[anisotropic Eliashberg theory in r²SCAN] rhombohedral As3Sn4 (space group R-3m, no. 166): r2SCAN superconducting critical temperature from the anisotropic Eliashberg equations = 1.0 K; vs experiment: superconducting temperature 1.14 K (in a structure assigned to a non-centrosymmetric group, by heat capacity, on a single crystal)
[anisotropic Eliashberg theory in r²SCAN] Zr4N3S (space group P63/mmc): r2SCAN superconducting critical temperature from the anisotropic Eliashberg equations = 4.3 K
[anisotropic Eliashberg theory in r²SCAN] orthorhombic B2MoTiV (space group Pmc21, no. 26): r2SCAN superconducting critical temperature from the anisotropic Eliashberg equations = 0.0 K
[anisotropic Eliashberg theory in r²SCAN] tetragonal Bi4La2Rh (space group P-4m2, no. 115): r2SCAN superconducting critical temperature from the anisotropic Eliashberg equations = 7.1 K
[anisotropic Eliashberg theory in r²SCAN] orthorhombic AuLa2Rh2 (space group Cmmm, no. 65): r2SCAN superconducting critical temperature from the anisotropic Eliashberg equations = 2.6 K
[anisotropic Eliashberg theory in r²SCAN] tetragonal AlGa2Nb (space group I4/mmm, no. 139): r2SCAN superconducting critical temperature from the anisotropic Eliashberg equations = 0.0 K
[anisotropic Eliashberg theory in r²SCAN] cubic LiSe8Sn4 (space group F-43m, no. 216): r2SCAN superconducting critical temperature from the anisotropic Eliashberg equations = 0.6 K
[anisotropic Eliashberg theory in r²SCAN] CuNb2Se4 (space group P3m1): r2SCAN superconducting critical temperature from the anisotropic Eliashberg equations = 11.4 K
[anisotropic Eliashberg theory in r²SCAN] trigonal Ga4NbZr7 (space group P-3m1, no. 164): r2SCAN superconducting critical temperature from the anisotropic Eliashberg equations = 1.1 K
[anisotropic Eliashberg theory in r²SCAN] Nb4CoZn (space group P4/mcc): r2SCAN superconducting critical temperature from the anisotropic Eliashberg equations = 5.7 K
[anisotropic Eliashberg theory in r²SCAN] cubic P3SSn4 (space group Pm-3m, no. 221): r2SCAN superconducting critical temperature from the anisotropic Eliashberg equations = 8.1 K
[anisotropic Eliashberg theory in r²SCAN] trigonal Ga2NbZr3 (space group P-3m1, no. 164): r2SCAN superconducting critical temperature from the anisotropic Eliashberg equations = 4.8 K
[anisotropic Eliashberg theory in r²SCAN] hexagonal DyGa3Pd2 (space group P6/mmm, no. 191): r2SCAN superconducting critical temperature from the anisotropic Eliashberg equations = 2.3 K
[anisotropic Eliashberg theory in r²SCAN] trigonal AgH2Pd2 (space group P-3m1, no. 164): r2SCAN superconducting critical temperature from the anisotropic Eliashberg equations = 1.7 K
[anisotropic Eliashberg theory in r²SCAN] tetragonal PbTh2 (space group I4/mcm, no. 140): r2SCAN superconducting critical temperature from the anisotropic Eliashberg equations = 0.0 K
[anisotropic Eliashberg theory in r²SCAN] SmIr3B2 (space group P6/mmm): r2SCAN superconducting critical temperature from the anisotropic Eliashberg equations = 5.9 K
[anisotropic Eliashberg theory in r²SCAN] A15 Mo3Sn (space group Pm-3n, no. 223): r2SCAN superconducting critical temperature from the anisotropic Eliashberg equations = 1.4 K
[anisotropic Eliashberg theory in r²SCAN] orthorhombic In2Mg (space group Cmmm, no. 65): r2SCAN superconducting critical temperature from the anisotropic Eliashberg equations = 1.5 K
[anisotropic Eliashberg theory in r²SCAN] hexagonal B2Mg2Pd (space group P-6m2, no. 187): r2SCAN superconducting critical temperature from the anisotropic Eliashberg equations = 42.0 K
[anisotropic Eliashberg theory in r²SCAN] cubic PtTc3Zr4 (space group Im-3m, no. 229): r2SCAN superconducting critical temperature from the anisotropic Eliashberg equations = 0.0 K
[anisotropic Eliashberg theory in r²SCAN] cubic Laves phase Rh2Y: r2SCAN superconducting critical temperature from the anisotropic Eliashberg equations = 0.0 K
[anisotropic Eliashberg theory in r²SCAN] MoB4 (space group R-3m): r2SCAN superconducting critical temperature from the anisotropic Eliashberg equations = 0.0 K
[anisotropic Eliashberg theory in r²SCAN] tetragonal H2Li2Pd (space group I4/mmm, no. 139): r2SCAN superconducting critical temperature from the anisotropic Eliashberg equations = 0.0 K
[anisotropic Eliashberg theory in r²SCAN] hexagonal B2CdLi2 (space group P-6m2, no. 187): r2SCAN superconducting critical temperature from the anisotropic Eliashberg equations = 34.4 K